Benchmark for C8H4O4Sn (C2)

Volume. Calculations give 11.05 Å³/atom with r2SCAN+rVV10. Measurements give 11.59 Å³/atom (293 K, diffraction).